DFT results

r2SCAN, from the optical spectrum predicts that SrPdP (P-6m2) has a conduction-electron plasma energy of 4.94 eV.

phonons alone in PBEsol, at 300 K gives CaTc2Si2 (I4/mmm) an electron mean free path at 300 K of 2.2 nm.

When V2O5 (Pmmn) is measured, the formation enthalpy is -1556 kJ/mol, or -2.3033 eV/atom (298 K). r²SCAN predicts that tetragonal vanadium pentoxide (V2O5) (P-4m2) has an E_f of -2.46 eV atom⁻¹.

r²SCAN gives orthorhombic B4 Ca1 Cr1 (Cmmm) a V/N of 10.0 Å3/atom.

strained cells' stresses (r2SCAN) gives zinc-blende gallium arsenide (F-43m) (temperature: 300, bands: hse06, carriers: electrons, doping: 19) a longitudinal modulus CL as entered in AMSET of 136 GPa.

In the lab, BPS4 (I222) shows a volume of 22.15 Å³/atom (diffraction). r²SCAN gives tetragonal boron thiophosphate (BPS4) (I-4) a V/N of 19.2 Å3/atom.

r²SCAN gives hexagonal As1 K1 Ni2 (P63/mmc) an E_f of -0.22 eV atom⁻¹.

r2SCAN, intrinsic part, bands filled at 300 K gives tetragonal Au1 La1 Pb2 (P4/nmm) an intrinsic spin Hall conductivity calculated with r²SCAN of -124 ħ/e S/cm and a σSH (r2SCAN, spin ∥ spin current) of 272 ħ/e S/cm.